When a sheet of LaLuGeI2 (two layers, parallel, I over Lu) is calculated with DFT-HSE06 (remark: doubtful: the run may have ended in a false, metastable or unconverged electronic or spin state), the calculated E_g (direct) is 0.800 eV. We ran DFT-r2SCAN on Co2NiPdSi3Ge (No. 6) (superlattice with a 2 + 2 repeat) (remark: doubtful: it includes the strain energy of another functional's geometry) and found that its enthalpy of formation is -0.36 eV per atom. We ran DFT-r2SCAN on silicon (Si) and found that its crystallographic density D_x is 2.318 g/cm3, its average nearest-neighbor distance is 2.355 Å, its unit-cell edge length a is 5.440 Å and its mean nearest-neighbour (NN) distance of silicon for a coordination number of 4 is 2.355 Å. In the lab, it shows a density of 2.34 g/cm³ (diamond cubic, 293 K) and a = 5.428 Å (diamond, 298 K). When WB4 (Immm) is calculated with PET-MAD-S 1.6 (machine-learned potential), the volume is 8.5 A^3/atom. Measurements on WB4 (P63/mmc) find a volume of 7.42 Å³/atom (diffraction). When In4P2SbAs (No. 25) (superlattice with a 2 + 2 repeat) is calculated with DFT-PBEsol, the enthalpy of formation is -0.14 eV per atom. We ran PET-OMat-S+D3(BJ) (machine-learned potential) on lanthanum yttrium oxide (LaYO3) (No. 156) (superlattice with a 1 + 1 repeat) and found that its volume is 14.9 A^3/atom. When Ti2Nb2Si3Pd (No. 47) is calculated with PET-OMAD-S (machine-learned potential), the compression modulus is 164 GPa. When CdHgZn2Se4 (P3m1) (1 + 1 superlattice) is calculated with PET-OMat-S (machine-learned potential), the G_Hill is 19.57 GPa, the Hill Young's modulus E_H is 51.71 GPa and the largest normal-mode wavenumber at the simulation cell's Brillouin-zone center is 218.0 cm^-1. We ran AM05 on HfSnGeSiO8 (I-4) (1 + 1 superlattice) (remark: doubtful: it includes the strain energy of another functional's geometry) and found that its enthalpy of formation is -2.28 eV per atom. When KInOSe (No. 25) is calculated with DFT-PBEsol, the unit-cell edge length a is 3.574 Å, the cell parameter along the b axis is 4.177 Å, the c lattice constant is 6.806 Å, the crystallographic density D_x is 4.068 g/cm3, the average nearest-neighbor distance is 2.350 Å and the mean nearest-neighbour (NN) distance of indium for a coordination number of 2 is 2.117 Å. We ran r2SCAN+D3(BJ) on an ultrathin sheet of InGaSSe (remark: doubtful) and found that its ionization potential is 6.61 eV. When an ultrathin sheet of platinum dioxide (PtO2) (bilayer, parallel stacking, O over O) is calculated with PBE+D3(BJ), the CBM depth below vacuum is 5.39 eV. We ran DFT-r2SCAN on ordered Ga0.5Al0.5As (No. 26) and found that its calculated E_gap is 1.44 eV. When a sheet of HfSTe (two layers, parallel, S over Hf) is calculated with DFT (LDA), the workfunction is 5.51 eV. We ran rev-vdW-DF2 on SnGeTeSe (No. 6) and found that its enthalpy of formation is -0.24 eV per atom. We ran rev-vdW-DF2 on Y2Ir2MgAl (No. 51) (superlattice with a 1 + 1 repeat) and found that its calculated E_gap is 0.00 eV. We ran DFT-PBEsol on copper (Cu) and found that its density of electronic states g(E) within roughly 0.4 eV on either side of the Fermi level is 0.295 states/eV per atom, its intraband plasma frequency ω_p (isotropic average) is 9.120 eV and its (ρλ)_avg over directions is 6.534 10⁻¹⁶ Ω m². When it is measured, the plasma energy is 9 eV (approximate, Drude plasma energy). When an ultrathin sheet of ordered In0.5Ga0.5S (bilayer, 180° twist, S above a hollow site) is calculated with PBE+D3(BJ) (remark: doubtful), the ionization potential is 6.31 eV. We ran DFT-HSE06 on an ultrathin sheet of iron(II) bromide (FeBr2) (untwisted bilayer, Br over a subsurface Br site of the other layer) and found that its total magnetic moment per atom is 1.33 Bohr magnetons per atom. We ran rev-vdW-DF2 on SnGe3Se2S2 (No. 6) and found that its unit-cell edge length a is 4.338 Å, its cell parameter along the b axis is 3.874 Å, its c lattice constant is 11.03 Å, its crystallographic density D_x is 5.005 g/cm3, its average nearest-neighbor distance is 2.508 Å and its conventional unit cell angle β is 90.45 degrees. We ran PET-MAD-S 1.6 (machine-learned potential) on zinc-blende AlP (F-43m) and found that its volume is 20.5 A^3/atom. When Al2Ga2P3N (No. 8) (superlattice with a 2 + 2 repeat) is calculated with PBE+D3(BJ) (remark: doubtful: it includes the strain energy of another functional's geometry), the enthalpy of formation is -0.46 eV per atom. We ran DFT-PBEsol on HfVSiGe (No. 25) and found that its crystallographic density D_x is 8.709 g/cm3, its average nearest-neighbor distance is 2.621 Å, its unit-cell edge length a is 3.299 Å, its cell parameter along the b axis is 4.003 Å, its c lattice constant is 4.768 Å and its mean nearest-neighbour (NN) distance of hafnium for a coordination number of 10 is 2.798 Å. When Sc2TaNbO8 (No. 47) (superlattice with a 1 + 1 repeat) is calculated with DFT-PBE, the mean nearest-neighbour (NN) distance of niobium for a coordination number of 6 is 2.009 Å.